Computed values

r²SCAN predicts that NiAs-type MgSe in P63/mmc has a volume of 20.6 Å³/atom.
r²SCAN predicts that Ag6Ga7O14 in #148 has a volume of 12.2 Å³/atom.
r²SCAN gives CePmN2 in #166 a volume of 16.4 Å³/atom.
r²SCAN predicts that IrCu3 in #13 has a volume of 12.3 Å³/atom.
r²SCAN gives BaMn15S16 in #8 a volume of 22.2 Å³/atom.
r²SCAN gives NaSr2(SO4)2(OH) in #152 a volume of 13.0 Å³/atom.
r²SCAN predicts that Zn6Sc5N9 in #166 has a volume of 11.4 Å³/atom.
r²SCAN predicts that Cs2K2ZnAl3Si4 in Cmm2 has a volume of 28.4 Å³/atom.
r²SCAN predicts that CsCe6O12 in #164 has a volume of 15.0 Å³/atom.
r²SCAN gives Se2S in #5 a volume of 28.6 Å³/atom.
r2SCAN+rVV10 gives La2YMgO5Cl in Pcca a volume of 15.0 Å³/atom.
r²SCAN gives Fe3AlSi2 in #123 a volume of 10.5 Å³/atom.
HSE06+D3 predicts that Sc2GaAlO6 in R3m has a volume of 10.5 Å³/atom.
r2SCANh predicts that Cu12Zn6SnSi5Te12S12 in #5 has a volume of 22.2 Å³/atom.
r²SCAN predicts that Zr2(CN2)N2 in #194 has a volume of 12.6 Å³/atom.
r²SCAN predicts that Sc2Ni2Sn in P4/mbm has a volume of 16.8 Å³/atom. Experiment gives Sc2Ni2Sn (P4/mbm) a volume of 17.00 Å³/atom (diffraction).
r²SCAN gives SrSF in Cmce a volume of 20.1 Å³/atom.
vdW-DF3-opt2 predicts that Si31P2Se31S32 in #1 has a volume of 24.4 Å³/atom.
r²SCAN predicts that Nb4O5N3 in #25 has a volume of 13.0 Å³/atom.
r2SCAN+rVV10 predicts that Na3Fe3Te2O12 garnet has a volume of 12.2 Å³/atom.
r²SCAN predicts that YCu6Ga6 in #71 has a volume of 14.3 Å³/atom.
r2SCAN+rVV10 predicts that CsTaN2 in #122 has a volume of 20.9 Å³/atom.
r²SCAN predicts that Mn2Sb in #216 has a volume of 19.5 Å³/atom. In the lab, Mn2Sb (P4/nmm) shows a volume of 18.17 Å³/atom (diffraction).
r²SCAN gives Si4O7S2 in C2/c a volume of 16.4 Å³/atom.
r²SCAN gives KTaN2 in #64 a volume of 20.1 Å³/atom.
r2SCAN+D4 predicts that GaGeH3CO3 in #163 has a volume of 11.8 Å³/atom.
r2SCAN+rVV10 gives CdSnF6 in #148 a volume of 14.2 Å³/atom. Measurements on it find a volume of 15.06 Å³/atom (diffraction).
r²SCAN gives antiperovskite Rb3AuO in Pm-3m a volume of 33.4 Å³/atom. Experimentally, it has a volume of 33.29 Å³/atom (diffraction).
r²SCAN gives PdGa2Ir3O12 in #65 a volume of 10.5 Å³/atom.
r2SCAN+rVV10 predicts that KBa12Ir4 in #204 has a volume of 47.2 Å³/atom.
r²SCAN predicts that Pd3Hg2Se in Cmcm has a volume of 18.8 Å³/atom.
HSE06+D3 predicts that Cs2AlAsS in #12 has a volume of 31.7 Å³/atom.